Simulation summary

Q: What does r2SCAN+rVV10 give for F4H2Mg (P2_1/c)?
A: The average volume per atom is 9 Å^3/atom.

Task: estimate the r2SCAN meta-GGA result for Mo3Sb (Pm-3n).
Answer: average volume per atom 16 Å^3/atom

Task: estimate the r2SCAN+U result for MnO6SbSr2 (I4/m).
Answer: average volume per atom 12 Å^3/atom

Q: What does r2SCAN+rVV10 give for BaAu2O4 (Cmmm)?
A: The average volume per atom is 17 Å^3/atom.
In the lab, BaAu2O4 (I41/a) shows a volume of 15.14 Å³/atom (diffraction).

Q: What does r2SCAN meta-GGA give for LaRuSi (P4/nmm)?
A: The average volume per atom is 22 Å^3/atom.
Experimentally, it has a volume of 20.92 Å³/atom (diffraction).

Q: What does r2SCAN+D4 give for zinc antimonite (P4_2/mbc)?
A: The average volume per atom is 15 Å^3/atom.
When it is measured, the volume is 15.28 Å³/atom (diffraction).

Task: estimate the r2SCAN meta-GGA result for BaCuNd2O5 (P4/mbm).
Answer: average volume per atom 15 Å^3/atom
In the lab, it shows a volume of 14.52 Å³/atom (diffraction).

Q: What does r2SCAN meta-GGA give for Rb10Cd2O7 (P-1)?
A: The average volume per atom is 26 Å^3/atom.

Q: What does r2SCAN+rVV10 give for TlSe-type GaInSe2 (I4/mcm)?
A: The average volume per atom is 25 Å^3/atom.

Q: What does r2SCAN meta-GGA give for CaN2Nd2Se (P6_3/mmc)?
A: The average volume per atom is 20 Å^3/atom.

Q: What does DFT (PBE) give for AuGeY (P6_3mc)?
A: The average volume per atom is 21 Å^3/atom.
Measurements on it find a volume of 20.52 Å³/atom (diffraction).

Task: estimate the r2SCAN meta-GGA result for EuTl2Sb2 (P-3m1).
Answer: average volume per atom 33 Å^3/atom